cubic BAs (F$\bar{4}$3m) was studied in HSE06, where its calculated widest gap near the Fermi level equals 1.968 eV and its calculated gap between filled and empty levels equals 1.968 eV. In the lab, it shows a band gap of 1.83 eV (zincblende, single crystal, UV-Vis transmission).

Within r²SCAN, a Co substitutional on Ni ($\mathrm{Co_{Ni}}$) (site 2 of 3) in Ni$_3$PtSi$_4$ (Pm) (site fraction 1/12) is found to have a density of states within about 0.4 eV of the Fermi level of 0.268 states/eV per atom.

a RuIr(1 1 0) slab (P4/mmm) (5.7-Å-thick slab) was studied in PBEsol, where its mean distance to the nearest neighbour equals 2.622 Å, its distance between the film's outermost nuclei equals 3.648 Å and its shortest distance between two atoms equals 2.616 Å.

Within MACE-MPA-0 (machine-learned potential), a Ru$_2$GeSi(1 0 0) slab (P2$_1$) (14.4-Å-thick slab) is found to have a surface energy of 1.74 J/m2.

a NiAs-type NiSe(10$\bar{1}$0) slab (9.5-Å-thick slab) was studied in LDA (remark: doubtful: it includes the strain energy of another functional's geometry), where its surface energy equals 0.97 J/m2.

Within LAK, Al substituting for Ge in beta-Ge3N4 (P63/m) (16.7% Al) (remark: doubtful) is found to have a net spin moment of the cell of 0.000 μB and a largest spin moment on one atom of 0.000 μB.

The (010) surface of Pt2NiCd (C2/m) (5.5 Å film) was studied in r²SCAN, where its density of states within about 0.2 eV of the Fermi level equals 1.532 states/eV per atom.

Within MACE-MPA-0 (machine-learned potential), gamma′-TiNi$_3$ is found to have a formation energy of -0.46 eV/atom. In experiments on TiNi3 (P63/mmc), the formation enthalpy is -0.437 eV per atom (by direct synthesis calorimetry).